{"formula": "cubic SrBaZrVO6", "sg": "F-43m", "xc": "MACE-MPA-0 (machine-learned potential)", "cell volume per atom [Å³ per atom]": 14}
{"formula": "C3H6N8", "sg": "P-1", "xc": "PET-OMAD-S+D3(BJ) (machine-learned potential)", "cell volume per atom [Å³ per atom]": 8, "experimental value": "volume = 8.57 Å³/atom (150 K, diffraction)"}